DFT results

1. Sr2FeTaO6 (I4/m): PBE E_form -2.59 eV/atom
2. IrScH (P4/mmm, #123): r2SCAN volume 12.0 Å³/atom
3. Na2GeTeO6 (P-31c, #163): HSE06 computed energy band gap 4.96 eV
4. Co6Fe3Pr2Si9 (I4/mmm, #139): PBEsol crystal density 6.92 g/cm³, density of states at the Fermi level 0.47 per eV per atom
5. EuPt2Sb2 (P4/nmm): r2SCAN volume 23.0 Å³/atom
6. PbBeO2 (C2221): r2SCAN+rVV10 E_form -1.89 eV/atom
7. Ga3CoO6 (P-1, #2): r2SCAN+U crystal density 5.73 g/cm³, signed distance to the hull of all other phases (positive above) 58 meV/atom
8. TaGaO4 (C2/m, #12): DD-r2SCANH with spin-orbit coupling computed energy band gap 6.95 eV; vs expt.: TaGaO4 (P2/c): band gap = 4.61 eV (powder, diffuse reflectance)
9. Be3ScO3F3 (R3): HSE06 computed energy band gap 7.05 eV
10. InCdRb3Cl6 (R-3c, #167): r2SCAN+rVV10 computed smallest direct gap 3.72 eV
11. Au2PbBaCl4F2 (Cmm2, #35): r2SCAN total magnetic moment per atom 0.00 μB per atom
12. MgNa2F4 (Pbam, #55), gap: HSE06, wavelength: 589, thickness: 500: an independent-particle absorption spectrum (r2SCAN, shifted to HSE06's gap) computed absorption onset relative to the band gap 0.09 eV, polarization anisotropy of the absorption onset 0.15 eV, abs. coeff. (589 nm) 0.00 per μm, photovoltaic efficiency limit for an absorber thickness of 500 nm 0.0 %, refractive index at a wavelength of 589 nm 1.35, 589 nm birefringence 0.005
13. ReW2B2C (Cmmm, #65): BEEF-vdW volume 10.5 Å³/atom
14. U2N2S (P-3m1, #164): r2SCAN total magnetic moment per atom 0.00 μB per atom
15. BiCaCs (P63/mmc, #194): r2SCAN volume 48.9 Å³/atom
16. Hg5O3Br (P-1, #2): r2SCAN+rVV10 volume 19.9 Å³/atom
17. FeGe2N4 (I-42d, #122): r2SCAN total magnetic moment per atom 0.57 μB per atom
18. Mg3Nd (P63/mmc, #194): PBE bulk modulus B 37 GPa
19. Ra3As2S8 (C2/c, #15): r2SCAN+rVV10 E_form -1.30 eV/atom
20. FePS (Fdd2, #43): r2SCAN crystal density 4.97 g/cm³, signed distance to the hull of all other phases (positive above) 31 meV/atom, E_coh 4.14 eV/atom; vs expt.: FePS (arsenopyrite type, P21/c): density = 4.84 g/cm³ (298 K, X-ray density)
21. Sr2Sb2C6Se5 (R-3m): r2SCAN+rVV10 G 28 GPa, E 72.4 GPa
22. Ga3ZnNd4 (Im-3m, #229): r2SCAN crystal density 7.05 g/cm³, density of states at the Fermi level 0.637 per eV per atom
23. RhPtTe3 (R-3m, #166): r2SCAN+rVV10 crystal density 9.60 g/cm³, signed distance to the hull of all other phases (positive above) 29 meV/atom, E_coh 4.30 eV/atom, density of states at the Fermi level 0.51 per eV per atom
24. Al2ZnSiP4 (Pc, #7): r2SCAN volume 19.7 Å³/atom
25. LiErTe2 (R-3m): r2SCAN+rVV10 crystal density 6.38 g/cm³, signed distance to the hull of all other phases (positive above) -39 meV/atom
26. NiCl2 (R-3m): HSE06 E_form -1.27 eV/atom; vs expt.: formation enthalpy = -75.5 kcal/mol (298 K)
27. V2N (Pnma): r2SCAN G 156 GPa, E 391 GPa
28. InBiCs2Cl6 (C2/m, #12): HSEsol computed energy band gap 2.22 eV
29. VZn2N3 (Cmc21, #36): r2SCAN+D4 E_form -0.65 eV/atom
30. Pt3CaB (P4mm, #99): r2SCAN bulk modulus B 171 GPa
31. Ti2Cu2In (I4/mmm): r2SCAN volume 15.7 Å³/atom
32. Mn4La2Ba2O11 (Pmmm, #47): r2SCAN+U crystal density 6.45 g/cm³, signed distance to the hull of all other phases (positive above) 10 meV/atom, density of states at the Fermi level 0.01 per eV per atom